DFT results

- monoclinic ordered CdS0.25Se0.75 (Cm), Se_S⁰ defect, 32-atom cell, from the pure elements: PBEsol defect formation energy 0.13 eV
- hexagonal WSSe (P-6m2): PBE0@PBE calculated widest gap near the Fermi level 1.836 eV, calculated gap between filled and empty levels 1.836 eV [experiment: WSSe (P3m1): optical gap = 1.9 eV (film, 1 layer, 0 K, photoluminescence)]
- orthorhombic In2GaN2As (Imm2): PBEsol density of states within about 0.2 eV of the Fermi level 0.164 states/eV per atom
- cubic cesium hexafluorosilicate (Fm-3m), (110) face, 12.5 Å film: LDA (remark: doubtful: it includes the strain energy of another functional's geometry) surface energy 0.24 J/m²
- face-centered cubic nickel, (111) face, 8.0 Å film: r2SCAN (remark: doubtful: it includes the strain energy of another functional's geometry) surface energy 2.11 J/m² [experiment: Ni (Fm-3m): mean surface energy = 1.73 J/m²]
- low quartz (silica), (0001) face, 5.5 Å film: HSE06 ionization potential 9.55 eV [experiment: SiO2 (amorphous): ionisation energy = 9.4 eV]
- ordered Cd0.5Zn0.5O, (11-20)-oriented film, about 8 Å thick (on the ordered crystal's own axes): HSE06@PBE ionization potential 7.05 eV
- tetragonal HfZrGeTiO8 (I-4), V_Ge⁰ defect, 60-atom cell: PBEsol net spin moment of the cell 4 μB, largest spin moment on one atom 0.607 μB
- monoclinic PbGe3Te4 (Cm), Pb_Te⁰ defect (site 2 of 3), 24-atom cell, from the pure elements: PBEsol defect formation energy 1.57 eV
- trigonal In2GaP3 (P3m1): HSE03 calculated widest gap near the Fermi level 1.263 eV, calculated gap between filled and empty levels 1.263 eV
- tetragonal ordered Hf0.5Zr0.5O2 (P-421m), (001) face, 6.4 Å film: r2SCAN ionization potential 6.57 eV
- orthorhombic ordered Hf0.5Ti0.5O2 (Pmc21), (110) face, 10.7 Å film: LDA (remark: doubtful: it includes the strain energy of another functional's geometry) surface energy 0.63 J/m²
- monoclinic Mg2Cd2Zn3HgTe8 (Cm): PBE calculated band gap 0.82 eV
- Ta4As3P (C2): PBE density 11.85 g/cm³, mean distance to the nearest neighbour 2.584 Å, lattice constant a 4.855 Å, lattice constant b 11.65 Å, lattice constant c 4.855 Å, β of the conventional cell 90.20 °
- trigonal HgGeNAs (P3m1), (11-20) face, 7.7 Å film: PBEsol+D3(BJ) calculated band gap 0.96 eV
- triclinic In2Ga5As7 (P1), V_As⁰ defect (site 7 of 7), 28-atom cell, from the pure elements: PET-OMat-S (machine-learned potential) defect formation energy 2.78 eV
- trigonal titanium disulfide (P-3m1), 2D slab, 3 layers: PBE+D3(BJ) (remark: doubtful) density of states within about 0.2 eV of the Fermi level 0.144 states/eV per atom
- triclinic Li6Sb2Se5S (P1): PBEsol energy of formation -0.86 eV per atom
- triclinic Al3In2BN6 (P1): PBEsol hole mass (harmonic mean over directions) 1.823 m_e, shear modulus (Hill average) 108.5 GPa, Young's modulus (Hill average) 275.0 GPa, highest zone-centre vibration of the computed cell 796.0 cm⁻¹, energy of mixing from AlInN2 and AlBN2 in the Cm structure 37.30 meV/atom, Poisson's ratio (Hill average) 0.267
- monoclinic In2Ga4PSb5 (Pm), Mg_In defect (next to 4 Sb), 1 in 4: r2SCAN density of states within about 0.4 eV of the Fermi level 0.150 states/eV per atom
- monoclinic MgCd2ZnTe4 (Cm), (010) face, 6.9 Å film: PBE0@PBE ionization potential 6.23 eV
- thortveitite-type indium disilicate, (110) face, 15.6 Å film: PBE+D3(BJ) calculated band gap 2.29 eV
- Zr2TiSe6, V_Ti⁰ defect in a sheet, 36-atom cell: PBE (remark: doubtful: the moment doesn't fit the electron count, so bands are partly filled on this k-mesh) net spin moment of the cell 1.5 μB, largest spin moment on one atom 0.143 μB
- ZrTiN (Cmmm), (100) surface, 13.9 Å film: PBEsol surface energy 2.18 J/m²